Calculated properties

InAlPAs(11-20) slab (space group P3m1), 8.1 Å thick by HSE06@PBE → calculated E_gap 2.11 eV
Cd3ZnO4 (space group C2/m), (010) surface, 4.9 Å film by r2SCAN0+D4 (remark: doubtful: the step to a band edge, which was taken from another method's bands, may not hold here) → calculated E_gap 1.10 eV; vs experimental value: bulk Cd3ZnO4 (alloy, Fm-3m): optical gap = 2.8 eV
Hf3Se5S (space group P31m), sheet, 1 layer by PBE0@PBE → calculated E_gap 2.23 eV
SnGe2SeTe2 (space group Cm), (010) surface, 8.5 Å film by HSE06@PBE → calculated E_gap 1.20 eV
Sb6Se2Te7 (space group C2/m), 2D form, 2 layers thick by r2SCAN+rVV10 → calculated E_gap 0.60 eV
Al2S3 (space group R-3c) by GW (G0W0@PBE) → calculated E_gap 3.56 eV; vs experimental value: Al2S3 (α, P61): band gap = 4.1 eV (300 K)
B2AsSb(11-20) slab (space group R3m), 7.1 Å thick by DFT-HSE06 → calculated E_gap 1.05 eV
YSc2InN4(100) slab (space group I-4m2), 4.6 Å thick by RPBE → calculated E_gap 1.13 eV
ordered WS0.5Se1.5 (space group C2/m), 2D form, 2 layers thick by PBE+D3(BJ) → calculated E_gap 1.31 eV
orthorhombic InS by DFT-r2SCAN → calculated E_gap 1.81 eV; vs experimental value: band gap = 2.07 eV (orthorhombic, 4.2 K)
NaCuO2(010) slab (space group C2/m), 5.5 Å thick by WC → calculated E_gap 0.00 eV
Sn2S2SeTe (space group Cm), 2D form, 2 layers thick by DFT (LDA) → calculated E_gap 0.00 eV
In2CS(11-20) slab (space group R3m), 5.7 Å thick by DFT (LDA) → calculated E_gap 0.37 eV
LiAgCO3 (space group P21) by HSE06@PBE → calculated E_gap 3.42 eV
ordered InTe0.5Se0.5 (space group Pmn21), 2D form, thickness 1 layer by rev-vdW-DF2 → calculated E_gap 1.36 eV
rhombohedral WS2, 2D form, 2 layers thick by HSE06@PBE → calculated E_gap 1.95 eV; vs experimental value: WS2 (R3m): optical gap = 1.95 eV (film, 1 layer, 295 K, micro-photoluminescence peak)